DFT results

When TiCr2 in Fd-3m (+3.38% shear strain between [001] and [110]) is calculated with r2SCAN, the density of states within about 0.2 eV of the Fermi level is 0.487 states/eV per atom, the energy relative to the unstrained cell is 4.123 meV/atom and the shear stress is 2.913 GPa.

We ran r2SCAN+D3(BJ) on Al2SSe2 in Cc, monoclinic ((010) in-plane biaxial strain of +2%) (remark: without LO-TO splitting) and found that its highest zone-center phonon frequency is 493 cm-1.

We ran PBEsol on ordered Hf0.25Zr0.5Ti0.25N in P-6m2, hexagonal and found that its phonon-limited resistivity at 300 K is 16.7 μΩ cm.

We ran r2SCAN-L on IrAg3 in Pm-3m, cubic and found that its computed band gap is 0.00 eV.

We ran PBEsol on Zn2CdC3N6 in C2/m, monoclinic and found that its shear modulus (Hill average) is 30.52 GPa, its Young's modulus (Hill average) is 84.02 GPa, its highest zone-centre vibration of the computed cell is 2034 cm⁻¹, its energy of mixing from CdCN2 and ZnCN2 in the R-3m structure is 8.819 meV/atom, its Poisson's ratio (Hill average) is 0.377 and its longitudinal speed of sound in a polycrystal is 5.879 km/s.

When BaAuIn3 in I4mm, tetragonal ((110) in-plane biaxial strain of -1%) is calculated with MS2, the density of states within about 0.2 eV of the Fermi level is 0.399 states/eV per atom.

When InAu2Sb in R-3m, rhombohedral (+2.4% uniaxial strain parallel to [1-100]) is calculated with PET-OMat-S (machine-learned potential), the volume is 23.8 Å³/atom.

When NiCu2Al3 in Cmmm is calculated with r2SCAN, the phonon-limited resistivity at 300 K is 6.0 μΩ cm.

When ordered In0.5AlGa0.5NSb in Pm, monoclinic is calculated with PBEsol, the density of states within about 0.2 eV of the Fermi level is 0.184 states/eV per atom, the shear modulus (Hill average) is 31.43 GPa, the Young's modulus (Hill average) is 83.66 GPa, the Poisson's ratio (Hill average) is 0.331, the longitudinal speed of sound in a polycrystal is 4.781 km/s and the transverse speed of sound in a polycrystal is 2.403 km/s.

We ran WC on NiPt3Cu8 in P-3m1 and found that its density of states within about 0.4 eV of the Fermi level is 0.449 states/eV per atom.

When ordered Sc0.25In0.25Al0.5N in P-4m2, tetragonal ((100) in-plane biaxial strain of -2.4%) is calculated with r2SCAN, the energy relative to the unstrained cell is 16.34 meV/atom and the mean in-plane stress, positive in tension is -8.497 GPa.

We ran r2SCAN on KICl2 in C2/c, monoclinic and found that its mean distance from K to its 6 nearest neighbours is 3.183 Å.

When Cs2SnSb2 in Ibam is calculated with PBEsol, the formation energy is -0.40 eV/atom.

We ran BEEF-vdW on Li2MgCdN2 in R3m and found that its elastic constant C33 is 121.6 GPa, its elastic constant C44 is 73.45 GPa, its Poisson's ratio (Hill average) is 0.256, its longitudinal speed of sound in a polycrystal is 6.136 km/s, its transverse speed of sound in a polycrystal is 3.516 km/s and its elastic Debye temperature is 510.8 K.

We ran LDA on SiO2 in C2221, orthorhombic and found that its volume is 14.6 Å³/atom. As measured, it has a volume of 15.08 Å³/atom (diffraction).

We ran SevenNet-0 (machine-learned potential) on LiSrCuCl5F in P1, triclinic and found that its transverse speed of sound in a polycrystal is 1.563 km/s and its elastic Debye temperature is 186.2 K.

We ran PBEsol0 on tetragonal SrC2 in I4/mmm (+1.2% biaxial strain in the (110) plane) and found that its computed band gap is 3.64 eV.

When Pb3Sc4O9 in R-3, rhombohedral is calculated with PBEsol, the formation energy is -2.59 eV/atom.

When Rb3CdH5 in I4/mcm (+1.6% biaxial strain in the (001) plane) is calculated with revM06, the computed band gap is 5.66 eV.

We ran r2SCAN on ZrCu2Ga in P63/mmc, hexagonal (with the lattice vectors of ZrCu2Sn) and found that its phonon-limited resistivity at 300 K is 59.0 μΩ cm.

When Sc6Sn2O in Fm-3m, cubic is calculated with PET-OMAD-S (machine-learned potential), the volume is 19.2 Å³/atom.

When MgZn2O3 in I-4m2 is calculated with PBEsol, the volume is 11.8 Å³/atom.

When CuBiS2 in Pnma is calculated with r2SCAN, the density is 6.352 g/cm³, the mean distance to the nearest neighbour is 2.367 Å, the lattice constant a is 6.222 Å, the lattice constant b is 3.912 Å, the lattice constant c is 14.46 Å and the mean distance from the Bi site to its 3 nearest neighbours is 2.639 Å. In experiments on it, the density is 6.38 g/cm³ (emplectite) and a = 6.141, b = 3.919, c = 14.524 Å (diffraction, on the paper's own axes).

We ran PBEsol on ZnGa6SiN8 in P-42m, tetragonal and found that its shear modulus (Hill average) is 105.7 GPa, its Young's modulus (Hill average) is 267.9 GPa, its elastic constant C11 is 279.8 GPa, its elastic constant C12 is 150.0 GPa and its elastic constant C13 is 149.9 GPa.

We ran DD-RSH-CAM+SOC on KRbCdZn2Se4 in Cm (on the lattice of KRbMgZn2Se4) and found that its computed smallest direct gap is 2.922 eV.

When LaY3Se6 in Fdd2 is calculated with HSE06, the volume is 30.4 Å³/atom.

We ran r2SCAN on AlTe in Fm-3m, cubic and found that its computed band gap is 0.00 eV.

We ran r2SCAN+D3(BJ) on SiTe2 in Ibam, orthorhombic ((001) in-plane biaxial strain of -0.75%) and found that its energy relative to the unstrained cell is 0.324 meV/atom and its mean in-plane stress, positive in tension is -0.200 GPa.

When BaLaCu4 in P6/mmm, hexagonal is calculated with HSE06 (remark: without LO-TO splitting), the highest zone-center phonon frequency is 151 cm-1.

When Si2N2O in Cmc21, orthorhombic ((100) in-plane biaxial strain of -1.6%) is calculated with DD-r2SCANH, the computed band gap is 8.32 eV.

When BaAg2NbS4 in I222, orthorhombic is calculated with PBEsol, the lowest optical phonon at the zone centre (negative if imaginary) is -40.35 cm⁻¹.

When Pd5AgSi in P4/mmm, tetragonal is calculated with HISS, the volume is 15.4 Å³/atom.